Computed values

vdW-DF-C09 run on cubic O3PbZr [Pm-3m] finished: V/N = 14.3 Å³ per atom [experimental value: O3PbZr (Pbam): volume = 14.25 Å³/atom (300 K, diffraction)]